First-principles data

Calculations on the (100) surface of NbW [Cmmm] (8.0 Å film) with PBE (remark: doubtful: it includes the strain energy of another functional's geometry) yield a surface formation energy of 3.21 J m-2.
Calculations on a neutral Sn-on-Ti antisite in TiSnS3Se [P3m1] (24-atom cell) with HSE03 yield a calculated HOMO-LUMO gap of 0.112 eV.
With PBE, we obtain for a neutral native Hf interstitial in Hf2ZrTiO8 [Pm] (24-site supercell, all Δμ = 0 relative to the elemental phases) a formation enthalpy of 2.73 eV.
Calculations on a neutral S-on-Se antisite defect in a sheet of ordered GeS0.5Se0.5 (36-atom host supercell) with LDA yield a valence band maximum below the vacuum level of 4.65 eV.
Calculations on ordered In0.6Ga0.4 [I4/mmm] with PBE yield a mean density of states in a window of roughly ±0.2 eV centred on E_F of 0.478 states/eV per atom.
With PBE+D3(BJ), we obtain for Al4Sb3Bi [Pmm2] (remark: doubtful) a conduction-band effective mass of 0.15 m_0.
In experiments on WS2 (R3m), the volume is 17.74 Å³/atom (diffraction). With MACE-MPA-0+D3(BJ) (machine-learned potential), we obtain for 3R-WS2 [R3m] an atomic volume of 17.7 A^3/atom.
Calculations on Al7BSb4As4 [Pm] with MACE-MPA-0 (machine-learned potential) yield a longitudinal wave velocity of the polycrystalline aggregate of 4.812 km/s, a transverse sound velocity v_t of the polycrystalline aggregate of 2.462 km/s and an elastic Debye temperature θ_D of 279.8 K.
Calculations on an Ag2CuSn(100) slab [Pmn21] (7.1-Å-thick slab) with PBEsol (remark: doubtful: it includes the strain energy of another functional's geometry) yield a surface formation energy of 0.84 J m-2.
Calculations on Cd3Zn3S5Se [P3m1] with PBEsol yield a length of lattice vector a of 3.977 Å and a c-axis length of 19.69 Å.
In experiments on GaCo (Pm-3m), a = 2.88 Å (CsCl type). With PBE, we obtain for B2 GaCo [Pm-3m] a length of lattice vector a of 2.883 Å, a mass density of 8.915 g/cc, a mean distance to the closest neighbouring atom of 2.497 Å and a closest atom–atom distance of 2.497 Å.
Experimentally, CuBr (F-43m) has a longitudinal speed of sound of 3.33 km/s (single crystal, low temperature, resonant Brillouin scattering) and a Debye temperature of 207 K (300 K). Calculations on gamma-CuBr with PET-OMAD-S+D3(BJ) (machine-learned potential) yield a longitudinal wave velocity of the polycrystalline aggregate of 3.584 km/s, a transverse sound velocity v_t of the polycrystalline aggregate of 1.242 km/s and an elastic Debye temperature θ_D of 152.4 K.